Heusler Ru2HfSn [Fm-3m] by HSE06+D3 → calculated smallest direct gap 0.42 eV
β-NaFeO2-type zinc germanium nitride by BLYP → calculated smallest direct gap 1.51 eV [measured: band gap 3.3 eV (approximate value)]
dioptase (CuSiO3·H2O) by vdW-DF3-opt2 → calculated smallest direct gap 0.79 eV [measured: band gap 3.8 eV (rhombohedral dioptase, hexahydrate, powder, 300 K, UV-VIS reflectance)]
Cu2SrO2 [I41/amd], structure relaxed at the r²SCAN level by PBEsol-1/2 → calculated smallest direct gap 2.67 eV [measured: band gap 3.2 eV (p-type)]